First-principles data

RhBiSe [P213], at p = 3 GPa by GGA-PBEsol -> optical absorption threshold at 10 per micron 0.915 eV, R at 589 nm 53.83 %, index of refraction at 589 nm 3.993, absorption index k at 589 nm 3.109, index of refraction at 193 nm 1.535, absorption index k at 193 nm 1.702
Zr2MoGe2 [P4/mbm], +3% biaxial strain parallel to (100), zero out-of-plane strain by GGA-PBEsol -> strain-induced change in total energy 31.43 meV/atom, mean in-plane stress σ_∥ (positive = tensile) 9.095 GPa
NaGaBi [C2/m] by PET-OMat-S (machine-learned potential) -> V/N 30 Å³ per atom
HfCr2AlC2 [P63/mmc] by GGA-PBEsol (remark: without LO-TO splitting) -> highest Γ-point phonon frequency 625 1/cm
ZrPd2Cu [I4/mmm], -4.5% biaxial strain parallel to (110) by SevenNet-l3i5 (machine-learned potential) -> strain-induced change in total energy 43.02 meV/atom, mean in-plane stress σ_∥ (positive = tensile) -8.565 GPa
Hf2Ti2Al3 [P6/mmm], ε_[1-100] = -1.5%, uniaxial by SevenNet-l3i5 (machine-learned potential) -> V/N 18 Å³ per atom
VCu [P4/mmm] by PET-OMat-S (machine-learned potential) -> Hill-averaged shear modulus G_H 45.19 GPa, polycrystalline Young's modulus (Hill) 123.9 GPa, elastic stiffness constant C11 232.9 GPa, elastic stiffness constant C12 119.8 GPa, elastic stiffness constant C13 129.7 GPa, elastic stiffness constant C33 214.9 GPa
FeCoPd4Si10 [C2/m] by PET-OMat-S (machine-learned potential) -> formation enthalpy -0.1 eV atom⁻¹
HgPbSe2 [P-4m2], with the lattice vectors of HgPbS2 by PBE0 -> computed band-gap energy 1.3 eV
Y2MgAl [P4/mmm] by MS1 -> near-Fermi-level density of states (DOS, window half-width ≈ 0.2 eV) 0.554 states/eV per atom, average Fermi velocity 3.472 10⁵ m/s
HfNbCoSi2 [C2/m], +3% biaxial strain in the (010) plane by GGA-PBEsol -> V/N 15 Å³ per atom
L12 UIn3 by GGA-PBEsol -> V/N 24 Å³ per atom; vs observed: volume = 24.35 Å³/atom (diffraction)
CaV2Se4 [C2/m] by GGA-PBEsol (remark: doubtful: the gap is so narrow that the bands may be inverted) -> conduction-band effective mass 1.03 m₀
La3Pt2CuIn3 [P-62m] by GGA-PBEsol -> formation enthalpy -0.8 eV atom⁻¹
Rb4IrS4 [C2/m], with the lattice vectors of Cs4IrS4 by TASK -> computed band-gap energy 0.4 eV
SnZnSe2 [P3m1], at p = 6 GPa by HSE06+D3(BJ) -> computed band-gap energy 0.3 eV